DFT results

formula; symmetry; theory; result; observed
tetragonal Li2PbGeS4; #121; BLYP; "lattice constant a 6.472 Å; lattice constant c 8.850 Å"; a = 6.522, c = 7.76 Å
monoclinic Ba2V4Te3O18; #15; PBE+D3; formation energy -2.11 eV/atom; -
Cu3PS4; Pmn21; OFR2; volume 16.9 Å³/atom; volume = 17.52 Å³/atom (diffraction)
Pd2In3; P-3m1; r2SCAN+D4; formation energy -0.56 eV/atom; formation enthalpy = -276.2 kJ/mol, or -0.5726 eV/atom (powder, 320 K, liquid-tin solution calorimetry)
K2B4O7; P-1; BEEF-vdW; volume 12.5 Å³/atom; volume = 11.92 Å³/atom (diffraction)
orthorhombic Cs2ZnSn3Se8; #19; LDA; "lattice constant a 7.658 Å; lattice constant b 12.110 Å; lattice constant c 18.044 Å"; a = 7.815, b = 12.653, c = 18.375 Å (293 K, diffraction, on the paper's own axes)
half-Heusler HfPtSn; -; r2SCAN+rVV10, corrected for spin-orbit coupling; calculated least direct gap 2.21 eV; -
tetragonal MnSn2; #140; optB86b-vdW; "lattice constant a 6.606 Å; lattice constant c 5.382 Å"; a = 6.659, c = 5.447 Å (C16)